Calculated properties

Au6MnCo5O12 in #12 / r2SCAN+U / ΔH_f -0.93 eV/atom
NaNi30Zn20InGe4 in C2/m / r2SCAN / ΔH_f -0.18 eV/atom
InSb3O6 in P-1 / HSE06 / mean atomic volume 20.1 Å³ per atom
Ca3Fe2Si3O12 in Ia-3d / r2SCAN+U / ΔH_f -2.97 eV/atom; vs measured: formation enthalpy = -5771 kJ/mol (andradite, 298.15 K)
Ta8RbC4O2Se6 in #164 / r2SCAN / ΔH_f -1.18 eV/atom
Sr4Ba2C9 in #12 / HSE06 / calculated bandgap 1.27 eV
Mo7Hf2Y2O28 in #15 / r2SCAN / degree of elongation of the equilibrium particle shape 1.13 / dominant facet family's share of the equilibrium crystal shape (ECS) area 22 % / mean surface energy of the equilibrium morphology 0.61 J/m² / formation energy of a 5 nm nanoparticle -2.551 eV/atom / Wulff crystal sphericity 0.93
KBaMn3As3 in P4/nmm / r2SCAN+rVV10 / largest atomic magnetic moment 3.95 Bohr magnetons / magnetization 0.00 T / energetic preference for ferromagnetism over the lowest-lying alternative ordering -436 meV per magnetic atom
In5Ac2Ba8SbO20 in #47 / r2SCAN / mean atomic volume 17.0 Å³ per atom
BeCo2Si in #225 / r2SCAN / theoretical density 6.85 g/cc / E_hull (compound itself excluded from the hull) -53 meV atom⁻¹ / energy of cohesion 4.98 eV/atom / DOS at the Fermi level 0.28 per eV per atom
Cu3CaO4 in #223 / r2SCAN+U / calculated direct band gap 1.21 eV
BeSi5As2 in #115 / HSE06 / calculated bandgap 1.19 eV
Al2Rh in #225 / r2SCAN / theoretical density 5.26 g/cc / E_hull (compound itself excluded from the hull) 161 meV atom⁻¹ / energy of cohesion 4.93 eV/atom / DOS at the Fermi level 0.47 per eV per atom
Sc6Nb12C17 in P-31m / r2SCAN / ΔH_f -0.68 eV/atom
Bi2Ca5SrBaSiO6 in #63 / r2SCAN / net magnetization 0.00 μB per atom
Al3LiSiB2O10 in #7 / r2SCAN / bulk modulus K 229 GPa
SnCaAs2 in #166 / r2SCAN+rVV10 / net magnetization 0.00 μB per atom
Li2BeO2 in Pna21 / HSE06 / calculated bandgap 7.84 eV
Ga3Cs3Te2S4 in #15 / r2SCAN / theoretical density 3.87 g/cc / E_hull (compound itself excluded from the hull) 31 meV atom⁻¹ / energy of cohesion 3.35 eV/atom
Ti3AlNdPb3O12 in #161 / r2SCAN (remark: 4f levels left out) / calculated bandgap 2.05 eV
Nb2Ca4O9 in #14, ion: Mn2+ / a hybrid's calculation of manganese's light (HSE06 ΔSCF on r2SCAN+U's structure, scaled to measurement) / Mn²⁺ photoluminescence (PL) energy 1.68 eV
GaPO4 in #13 / HSE06 / calculated direct band gap 6.65 eV / theoretical density 3.39 g/cc / E_hull (compound itself excluded from the hull) 12 meV atom⁻¹; vs measured: GaPO4 (P3121): band gap = 7.1 eV; GaPO4 (α-quartz homeotype, P3121): density = 3.57 g/cm³ (single crystal, 298 K)
TaTiSc4C5 in #5, (33-1) slab / r2SCAN / surface formation energy 1.52 J/m²
W8Zn7Sr16BaO48 in #2, (011) slab / r2SCAN / surface formation energy 0.94 J/m²